MoW3S2Se6 (No. 6), ε_[010] = +3%, uniaxial | PBE+D3(BJ) (remark: doubtful) | conduction-band effective mass 0.52 m₀
AlBAs2 (No. 187) | PBE+D3(BJ) (remark: doubtful) | lowest zone-centre optic mode frequency (negative when imaginary) -229.4 cm-1
InTlSeTe (No. 46) | DFT (PBE) (remark: doubtful: it includes the strain energy of another functional's geometry) | formation energy -0.41 eV per atom
AlB5N6 (No. 156), ε_[1-100] = +1%, uniaxial | PET-OMat-S+D3(BJ) (machine-learned potential) | energy difference ΔE with respect to the unstrained lattice 1.444 meV per atom | uniaxial stress (tension positive) 6.969 GPa
MgCdGa2Al2O8 (Imm2), +1% uniaxial strain along [100] | r2SCAN meta-GGA | cell volume per atom 10.5 Å^3/atom
CdZn3S3Se (Cm), +1.6% biaxial strain in the (001) plane, other dimensions held | DFT-LDA | conduction-band effective mass 0.11 m₀
NiAl3 (No. 221) | SevenNet-0 (machine-learned potential) | longitudinal sound speed in the polycrystalline material 5.667 km s⁻¹ | polycrystalline shear wave velocity 2.239 km s⁻¹ | elastic Debye temperature θ_D 312.2 K
Cu5Li3O4 (No. 5), using the In3Cu5O4 cell parameters | r2SCAN meta-GGA (remark: doubtful: a control may not isolate what it is meant to, or may not be quite as described) | calculated minimum direct energy gap 1.604 eV
ZrHf2SSe5 (P3m1), -0.5% uniaxial strain along [0001] | rVV10 | lowest zone-centre optic mode frequency (negative when imaginary) 19.09 cm-1
TiAl2BaO6 (No. 123), using the BaAl2HfO6 cell parameters | DFT (PBE) | conduction-band effective mass 0.98 m₀
tetragonal TiSrO3 | r2SCAN meta-GGA (remark: doubtful: it includes the strain energy of another functional's geometry) | formation energy -3.50 eV per atom [measured: TiSrO3 (perovskite, Pm-3m): formation enthalpy -3.427 eV/atom (galvanic cell measurements)]
MoW3B8 (No. 156), [11-20]–[1-100] shear strain: +3.38% | PET-OMat-S (machine-learned potential) | energy difference ΔE with respect to the unstrained lattice 7.331 meV per atom | σ_shear 7.526 GPa
Al2GaAs3 (No. 9) | DFT (PBEsol) | mean distance d_avg of the 4 nearest atoms from the As site 2.458 angstrom
In3P2As (No. 119) | DFT-LDA (remark: without LO-TO splitting) | highest optical phonon frequency at Γ 324 cm-1
CPb3 (No. 115) | BLYP (remark: doubtful: it includes the strain energy of another functional's geometry) | formation energy 0.79 eV per atom
PtHfS2Se2 (No. 10) | HSE06@PBE | calculated minimum direct energy gap 1.443 eV